Compound & Symmetry & Case & experiment & Functional & Remark & Result \\
\hline
rutile TiO₂ with 2 Ti replaced by Ga and 1 oxygen vacancy in a supercell of 8 formula units & - & lowest arrangement found, (110) film clamped to the lattice of IrO2, space group P1, the ideal rutile cell's axes a ≤ b & - & r2SCAN+rVV10 & not checked against measurements; for one orientation of the dopants & unit-cell edge length a 4.463 angstrom; b lattice parameter 4.488 angstrom; c lattice parameter 3.161 angstrom; V per formula unit 31.64 Å³; maximum deviation of the cell angles from 90° 1.9 deg \\
zinc blende Ga₀.₇₅Sc₀.₂₅N doped with 12.5% In on the cation sites & - & stress-free, one quasi-random Ga30Sc12In6N48 cell & - & DFT (PBEsol) & not checked against measurements & unit-cell edge length a 4.644 angstrom \\
hexagonal PdTe & - & - & a = 4.152, c = 5.672 Å (NiAs type, 298 K) & RPBE & - & lattice parameter along the a axis 4.246 angstrom; c lattice constant 5.804 angstrom \\
polar Pca2₁ phase of HfO₂ with 3.12 cat.% Ca and compensating vacancies on 1.56% of O sites & - & (001) film at +1% biaxial strain, one quasi-random Hf31CaO63 cell & - & DFT (PBEsol) & not checked against measurements & unit-cell edge length a 5.285 angstrom; unit-cell parameter b 5.071 angstrom; c-axis lattice constant 5.030 angstrom \\
Sc₅Re₂C₇ & No. 65 & axes c < a < b & - & r2SCAN meta-GGA & - & lattice parameter along the a axis 7.771 angstrom; b-axis lattice constant 13.662 angstrom; c lattice constant 3.213 angstrom \\
Mo3CoB3 & Cmcm & axes a < b < c & - & r2SCAN meta-GGA & - & lattice parameter along the a axis 3.153 angstrom; b-axis lattice constant 8.421 angstrom; c lattice constant 10.730 angstrom \\
zinc blende GaN with In on 8.33% of the cation sites & - & stress-free, one quasi-random Ga44In4N48 cell & - & DFT-LDA & not checked against measurements & unit-cell edge length a 4.496 angstrom \\
Ga-substituted wurtzite Al₀.₆₇Sc₀.₃₃N (16.7% cation-site substitution) & - & (0001) film at +2% biaxial strain, one quasi-random Al24Sc16Ga8N48 cell & - & r2SCAN+rVV10 & not checked against measurements & unit-cell edge length a 3.335 angstrom; c-axis lattice constant 4.918 angstrom \\
Ca and Hf co-doped wurtzite GaN (16.7% and 16.7% of cation sites, respectively) & - & (0001) film at -2% biaxial strain, one quasi-random Ga32Ca8Hf8N48 cell & - & r2SCAN meta-GGA & not checked against measurements & unit-cell edge length a 3.288 angstrom; c-axis lattice constant 5.404 angstrom \\
rutile TiO₂ with 2 Ti replaced by Al and 1 oxygen vacancy in a supercell of 16 formula units & - & lowest arrangement found, (101) film clamped to the lattice of RuO2, space group P1, the ideal rutile cell's axes & - & DFT (PBEsol) & not checked against measurements; the rutile cell can't hold a distortion that may lower it; for one orientation of the dopants & unit-cell edge length a 4.603 angstrom; b lattice parameter 4.466 angstrom; c lattice parameter 2.944 angstrom; V per formula unit 30.26 Å³; maximum deviation of the cell angles from 90° 1.1 deg \\
C15 Al₂Sc & No. 227 & - & a = 7.579 Å (MgCu2 type) & r2SCAN meta-GGA & - & lattice parameter along the a axis 7.557 angstrom \\
(001) MgO/BeO superlattice in the rock-salt structure & - & 7 and 1 cation planes in turn, stress-free, space group P21, pseudocubic axes a ≤ b & - & r2SCAN+rVV10 & not checked against measurements; functionals give different space groups & unit-cell edge length a 4.191 angstrom; b lattice parameter 4.197 angstrom; c lattice parameter 4.119 angstrom; V per formula unit 18.12 Å³; maximum deviation of the cell angles from 90° 0.5 deg \\
polar orthorhombic (Pca21) ZrO2 with Ti on 12.5% of the cation sites & - & stress-free, one quasi-random Zr28Ti4O64 cell & - & r2SCAN+rVV10 & not checked against measurements & unit-cell edge length a 5.260 angstrom; unit-cell parameter b 5.017 angstrom; c-axis lattice constant 5.055 angstrom \\
Mg and Ta co-doped wurtzite AlN (25% and 12.5% of cation sites, respectively) & - & (0001) film at 0% biaxial strain, one quasi-random Al30Mg12Ta6N48 cell & - & r2SCAN meta-GGA & not checked against measurements & unit-cell edge length a 3.221 angstrom; c-axis lattice constant 5.063 angstrom \\
zinc blende Al₀.₈₃Sc₀.₁₇N doped with 4.17% Gd on the cation sites & - & stress-free, one quasi-random Al38Sc8Gd2N48 cell & - & DFT (PBEsol) & not checked against measurements & unit-cell edge length a 4.492 angstrom \\
Lu-doped layered hexagonal AlN (16.7% of cation sites, layers held flat) & - & clamped to the wurtzite phase's (0001) plane at 0% biaxial strain, one quasi-random Al40Lu8N48 cell & - & r2SCAN+rVV10 & not checked against measurements & unit-cell edge length a 3.207 angstrom; c-axis lattice constant 4.563 angstrom \\
Sc-substituted wurtzite GaN (25% cation-site substitution) & - & (0001) film at +1% biaxial strain, one quasi-random Ga36Sc12N48 cell & - & r2SCAN meta-GGA & not checked against measurements & unit-cell edge length a 3.306 angstrom; c-axis lattice constant 5.161 angstrom \\
rutile-phase TiO₂ & - & (110) film at +1% biaxial strain, space group Imma, the ideal rutile cell's axes a ≤ b & - & DFT (PBEsol) & not checked against measurements & unit-cell edge length a 4.603 angstrom; b lattice parameter 4.603 angstrom; c lattice parameter 2.969 angstrom; V per formula unit 31.45 Å³; maximum deviation of the cell angles from 90° 0.9 deg \\
polar orthorhombic (Pca21) HfO2 with N on 6.25% of the anion sites and compensating vacancies on 3.12% of the O sites & - & stress-free, Hf32O58N4 cell & - & DFT-LDA & not checked against measurements & unit-cell edge length a 5.142 angstrom; unit-cell parameter b 5.002 angstrom; c-axis lattice constant 5.016 angstrom \\
polar Pca2₁ phase of HfO₂ with 6.25 cat.% Ca and compensating vacancies on 3.12% of O sites & - & (001) film at -2% biaxial strain, one quasi-random Hf30Ca2O62 cell & - & r2SCAN+rVV10 & not checked against measurements & unit-cell edge length a 5.136 angstrom; unit-cell parameter b 4.922 angstrom; c-axis lattice constant 5.154 angstrom \\
Ca-doped BaTiO₃ perovskite (2 Ca replacing Ba per 8 f.u.) & - & one quasi-random cell, stress-free, space group P4mm, pseudocubic axes a ≤ b ≤ c & - & DFT (PBEsol) & not checked against measurements & unit-cell edge length a 3.920 angstrom; b lattice parameter 3.920 angstrom; c lattice parameter 4.043 angstrom; V per formula unit 62.12 Å³ \\
wurtzite AlN with Mg on 8.33% of the cation sites and Hf on 8.33% of the cation sites & - & (0001) film at +3% biaxial strain, one quasi-random Al40Mg4Hf4N48 cell & - & DFT-LDA & not checked against measurements & unit-cell edge length a 3.249 angstrom; c-axis lattice constant 4.817 angstrom \\
BaZnSi & No. 194 & - & a = 4.387, c = 9.683 Å (diffraction) & r2SCAN meta-GGA & - & lattice parameter along the a axis 4.353 angstrom; c lattice constant 9.833 angstrom \\
B1-phase GaN with Ca occupying 25% and Ti occupying 25% of cation sites & - & stress-free, one quasi-random Ga24Ca12Ti12N48 cell & - & DFT-LDA & not checked against measurements & unit-cell edge length a 4.400 angstrom \\